## 211 MAX phase AlZr2C, under an applied pressure of 3 GPa
DFT (PBE) results
a: 3.297 Å
c lattice constant: 14.48 Å
D_calc: 5.395 g/cm³
mean nearest-neighbour (NN) spacing: 2.471 Å
mean bond length between the Zr site and its 3 nearest neighbours: 2.284 Å
expt.: AlZr2C (P63/mmc) at ambient pressure: a = 3.32, c = 14.56 Å, density 5.3 g/cm³ (theoretical density from lattice parameters)

## In3GaTe2Se2 (space group P3m1), +2.4% biaxial strain in the (0001) plane
PET-OMAD-S+D3(BJ) (machine-learned potential) results
strain-induced change in total energy: 7.362 meV atom⁻¹
average in-plane stress (tensile positive): 1.614 GPa

## Ba2F2ClI (space group P4mm), -1% strain applied along the [110] axis
DFT (PBEsol) results
lowest Γ-point phonon frequency excluding acoustic modes (imaginary reported as negative): 60.78 1/cm
average ε∞: 3.369

## Al6P5As (space group P3m1)
HSE06 hybrid DFT results
calculated band gap: 2.35 eV

## Al3ScO6 (space group Cm)
SevenNet-l3i5 (machine-learned potential) results
formation enthalpy: -3.11 eV atom⁻¹

## Ga3AlN4 (space group Cm), +3% biaxial strain in the (100) plane, other dimensions held
PET-MAD-S 1.6 (machine-learned potential) results
strain-induced change in total energy: 28.91 meV atom⁻¹
average in-plane stress (tensile positive): 12.98 GPa

## GeSSe (space group P3m1)
PBE+D3(BJ) results
volume: 20.8 Å3/atom

## inverse spinel MgGa2O4 (space group Imma)
GFN1-xTB (tight binding) results
volume: 10.6 Å3/atom

## SnTiBa2O6 (space group P4/mmm), ε_biax = -3% in the (110) plane, all other strains zero
DFT (PBE) results
remark: doubtful
hole eff. mass (directional harmonic avg.): 1.129 mₑ
strain-induced change in total energy: 31.85 meV atom⁻¹

## Sc2InAlN4 (space group C2/m), +3% shear strain between [100] and [010]
PET-OMat-S+D3(BJ) (machine-learned potential) results
strain-induced change in total energy: 2.889 meV atom⁻¹
shear stress: 2.869 GPa

## zirconium orthogermanate (space group P4/nbm)
MACE-MPA-0+D3(BJ) (machine-learned potential) results
compression modulus: 227 GPa
expt.: ZrGeO4 (I41/a): bulk modulus 238 GPa

## W5CrRb2O18 (space group Cmmm)
PBE+U results
formation enthalpy: -2.22 eV atom⁻¹

## Al2ZnNiBe2 (space group Pm), under an applied pressure of 12 GPa
DFT (PBE) results
volume: 11.9 Å3/atom

## wurtzite zinc monosulfide (space group P63mc), -3.6% (11-20) biaxial strain
revPBE results
remark: doubtful
average in-plane stress (tensile positive): -4.317 GPa

## Hg3Sb (space group Pmmm)
DFT-LDA results
remark: doubtful: it includes the strain energy of another functional's geometry
formation enthalpy: 0.02 eV atom⁻¹

## β-cristobalite silicon(IV) oxide (space group I-42d), ε_biax = +1.5% in the (001) plane, all other strains zero
DFT (PBE) results
calculated min. direct gap: 5.614 eV
expt.: unstrained SiO2 (P42/mnm): optical gap 8.75 eV (single crystal, 290 K, optical absorption threshold)

## Mo2TaHfSi4 (space group Pmmm)
TPSS results
N(E) within ~0.2 eV of EF: 0.565 states/eV per atom

## AlYSe3 (space group R-3c)
DFT (PBEsol) results
volume: 22.3 Å3/atom

## InSc4Y3N8 (space group Pm)
HSE06 hybrid DFT results
calculated band gap: 1.50 eV

## RuCo (space group Pmm2)
DFT (PBEsol) results
D_calc: 11.29 g/cm³
mean nearest-neighbour (NN) spacing: 2.485 Å
a: 2.584 Å
lattice parameter b: 3.587 Å
c lattice constant: 7.615 Å
mean bond length between the Ru site and its 12 nearest neighbours: 2.562 Å

## W3Ta2N5 (space group P-6m2), keeping the V2W3N5 lattice
DFT (PBE) results
mean nearest-neighbour (NN) spacing: 2.145 Å
mean bond length between the Ta site and its 6 nearest neighbours: 2.159 Å

## β-trigermanium tetranitride
DFT (PBEsol) results
a: 8.094 Å
c lattice constant: 3.098 Å
D_calc: 5.176 g/cm³
mean nearest-neighbour (NN) spacing: 1.846 Å
shortest Ge–X distance (X any atom): 1.843 Å
expt.: a = 8.038, c = 3.074 Å (β); Ge3N4 (phase not stated): density 5.25 g/cm³ (300 K)

## SnTiSr2O6 (space group I4/m)
DFT (PBEsol) results
volume: 12.5 Å3/atom

## ScLuSi2O7 (space group C2)
DFT (PBEsol) results
remark: doubtful: it includes the strain energy of another functional's geometry
formation enthalpy: -3.21 eV atom⁻¹

## strontium aluminum tantalate (space group P4/mmm)
r2SCAN+rVV10 results
remark: doubtful: it includes the strain energy of another functional's geometry
formation enthalpy: -3.42 eV atom⁻¹

## magnesium diiodide, sheet
DFT (PBE) results
ionization potential: 6.28 eV

## Y2InVO7 (space group Cm)
SCAN results
remark: doubtful
hole eff. mass (directional harmonic avg.): 3.640 mₑ

## Nb3Sn (space group Pm-3m), -1.5% biaxial strain in the (111) plane
r2SCAN meta-GGA results
calculated band gap: 0.00 eV
expt.: unstrained Nb3Sn (phase not stated): band gap 0 eV (a metal, no gap)

## InBSb2 (space group R3m)
DFT (PBE) results
formation enthalpy: 0.43 eV atom⁻¹

## Hf2Ba2N3H3 (space group P-4m2)
HSE06@PBE results
calculated band gap: 2.45 eV

## BaCsClI2 (space group Pmmm)
DFT (PBEsol) results
D_calc: 3.807 g/cm³
mean nearest-neighbour (NN) spacing: 3.381 Å
a: 4.780 Å
lattice parameter b: 5.805 Å
c lattice constant: 8.793 Å
mean bond length between the Ba site and its 2 nearest neighbours: 2.903 Å

## NiAuSeTe (space group R3m), under an applied pressure of 12 GPa
PET-OMat-S (machine-learned potential) results
volume: 17.8 Å3/atom